Simulation summary

When α-SnS (-0.75% biaxial strain parallel to (001)) is calculated with HSE06 hybrid DFT, the computed band gap is 1.30 eV. As measured, unstrained SnS (Pnma) has a band gap of 1.07 eV. We ran vdW-DF-cx on Na2LiSb [P6_3/mmc] and found that its hole mass (harmonic mean over directions) is 0.344 m_e, its shear modulus (Hill average) is 17.29 GPa, its Young's modulus (Hill average) is 41.04 GPa, its elastic constant C11 is 51.09 GPa, its elastic constant C12 is 10.49 GPa and its elastic constant C13 is 6.46 GPa. When Ni3N [P-6m2] is calculated with DFT (PBEsol), the longitudinal speed of sound in a polycrystal is 6.331 km/s, the transverse speed of sound in a polycrystal is 3.197 km/s and the elastic Debye temperature is 505.7 K. We ran r2SCAN meta-GGA on CaAg2Se2 [P-3m1] (on the lattice of SrAg2Se2) and found that its mean distance to the nearest neighbour is 2.826 Å and its mean distance from the Ca site to its 6 nearest neighbours is 3.054 Å. We ran DFT-LDA on TiSnS2Se2 [Pm] and found that its density of states within about 0.2 eV of the Fermi level is 0.270 states/eV per atom. When VMoO2 [R-3m] is calculated with DFT (PBEsol), the formation energy is -1.59 eV/atom. We ran HISS on NbIr4 [I4/m] and found that its elastic constant C33 is 564.4 GPa, its elastic constant C44 is 266.1 GPa, its Poisson's ratio (Hill average) is 0.260, its longitudinal speed of sound in a polycrystal is 5.707 km/s, its transverse speed of sound in a polycrystal is 3.252 km/s and its elastic Debye temperature is 441.7 K. We ran r2SCAN meta-GGA on Sn6SiO8 [F-43m] (remark: doubtful) and found that its hole mass (harmonic mean over directions) is 1.489 m_e. When InAlPAs [P3m1] (at 2 GPa) is calculated with PET-MAD-S 1.6 (machine-learned potential), the volume is 23.6 Å³/atom. When MgCdHgSnO4 [Cm] is calculated with DFT-LDA (remark: doubtful: it includes the strain energy of another functional's geometry), the formation energy is -1.52 eV/atom. We ran HSE06 hybrid DFT on ordered ScP0.25As0.75 [Cmmm] and found that its density of states within about 0.2 eV of the Fermi level is 0.080 states/eV per atom. We ran CAM-B3LYP+SOC on Ag2HgSnSTe3 [Cm] and found that its volume is 31.9 Å³/atom. We ran MS2 on MgYZn4 [P6/mmm] and found that its volume is 17.9 Å³/atom. We ran DFT-LDA on ordered Zn0.75Cd0.25P2 [P1] and found that its mean electron effective mass is 0.52 m_e. When 6H-CdI2 [P3m1] is calculated with rVV10 (remark: without LO-TO splitting), the highest zone-center phonon frequency is 141 cm-1. When As2Se3 [C2/m] (-1.5% uniaxial deformation along [010]) is calculated with PBEsol+D3(BJ), the volume is 21.6 Å³/atom. In the lab, unstrained As2Se3 (C2/m) shows a volume of 23.13 Å³/atom (diffraction).